Calculated properties

In₃P₂As in Pmn2₁, No. 31 | r²SCAN | cell volume per atom: 26.6 Å3/atom
Os₆TiTa₂Mg₃ in Cmmm, No. 65 | HSE | cell volume per atom: 15.1 Å3/atom
SnGe₃Se₃S in Amm2, No. 38 | GGA-PBEsol | cell volume per atom: 22.2 Å3/atom
Pd7Sn8 in P2/m | r²SCAN | cell volume per atom: 20.1 Å3/atom
spinel MgSc₂S₄ | DFT-LDA | cell volume per atom: 20.6 Å3/atom; vs expt.: volume = 21.43 Å³/atom (diffraction)
ScSbO₄ in Cmmm, No. 65 | GGA-PBEsol | cell volume per atom: 11.9 Å3/atom
CoRu₄ in R-3m, No. 166 | GGA-PBEsol | cell volume per atom: 12.9 Å3/atom
RhIr₃Ru₂Zr₂ in Fmmm, No. 69 | GGA-PBEsol | cell volume per atom: 15.1 Å3/atom